First-principles data

HSE06 with spin-orbit coupling run on Th2TlH4 (space group I4/mcm) finished: theoretical band gap = 0.00 eV
DFT-HSE06 run on BaPbTeO6 (space group P312) finished: theoretical band gap = 3.48 eV
DFT-HSE06 run on K2SO3 (potassium sulphite) (space group P-3m1) finished: theoretical band gap = 6.38 eV
DFT-HSE06 run on LiSbF6 (lithium hexafluoroantimonate(V)) (space group R-3) finished: theoretical band gap = 7.33 eV
DFT-r2SCAN run on YPtBr (space group P-3m1) finished: theoretical band gap = 1.04 eV
an optimally tuned hybrid with spin-orbit coupling run on Hf2SeS5 (space group Pm) finished: theoretical band gap = 1.97 eV
DD-r2SCANH with spin-orbit coupling run on In2Se5 (space group C2/m) finished: theoretical band gap = 1.61 eV
DFT-HSE06 run on TiRuSbO6 (space group P312) finished: theoretical band gap = 1.81 eV
r2SCANh run on Sr2GaGeP (space group P21/m) finished: theoretical band gap = 0.54 eV
DFT-HSE06 run on antiperovskite Mg3SbN finished: theoretical band gap = 1.43 eV; vs measured: Mg3SbN (Pm-3m): smallest direct gap = 1.3 eV (film, 295 K, optical absorption onset)
DFT-HSE06 run on Sm3MnGaS7 (space group P63) (remark: 4f levels left out) finished: theoretical band gap = 2.81 eV
r2SCAN+U run on Ca2VO3 (space group Immm) finished: theoretical band gap = 2.75 eV
DFT-HSE06 run on Cu2ZnGeTe2Se2 (space group C2) finished: theoretical band gap = 0.73 eV
DFT-HSE06 run on LiNbN2 (space group Pnma) finished: theoretical band gap = 2.33 eV
DD-RSH-CAM with spin-orbit coupling run on CsHg2I5 (space group P21/m) finished: theoretical band gap = 2.91 eV
TASK run on AuSiP (space group R3m) finished: theoretical band gap = 1.53 eV
DFT-HSE06 run on CaGa4O7 (space group C2/c) finished: theoretical band gap = 4.45 eV
r2SCANh run on Ag2HgGeSe3S (space group P1) finished: theoretical band gap = 1.20 eV
r2SCAN+rVV10 run on Hg2Cd2ZnSe5 (space group I-4m2) finished: theoretical band gap = 0.28 eV
DFT-HSE06 run on Au2SnO3 (space group P212121) finished: theoretical band gap = 1.46 eV
DFT-HSE06 run on Ca2In2S5 (space group P-3m1) finished: theoretical band gap = 1.67 eV
DFT-HSE06 run on Cs2SnAs2 (space group Ibam) finished: theoretical band gap = 1.68 eV
DFT-HSE06 run on CuGaGeS4 (space group I-4) finished: theoretical band gap = 2.16 eV
DFT-HSE06 run on Ag2BeSiSe4 (space group I-4) finished: theoretical band gap = 2.47 eV
DFT-r2SCAN run on SiS (space group Cmcm) finished: theoretical band gap = 0.31 eV
r2SCAN+rVV10 run on Sr3Al2Sn2 (space group Immm) finished: theoretical band gap = 0.00 eV
DFT-HSE06 run on ZnAl2GeN4 (space group I-42m) finished: theoretical band gap = 4.25 eV
DFT-HSE06 run on PON (phosphorus oxynitride) (space group I212121) finished: theoretical band gap = 6.81 eV
DFT-HSE06 run on Ag2HfF7 (space group Cmcm) finished: theoretical band gap = 2.54 eV
DD-RSH-CAM with spin-orbit coupling run on GaAlSb2 (space group R3m) finished: theoretical band gap = 0.88 eV
DFT-HSE06 run on HgIn2O4 (space group Fd-3m) finished: theoretical band gap = 1.65 eV
DFT-HSE06 run on TiSi2O6 (space group C2/c) finished: theoretical band gap = 5.22 eV